Benchmark for Co2V2O7 (P21/c)

Volume: experiment: 11.71 Å³/atom (diffraction) | calculated: r²SCAN 11.46 Å³/atom; r2SCAN+U 11.71 Å³/atom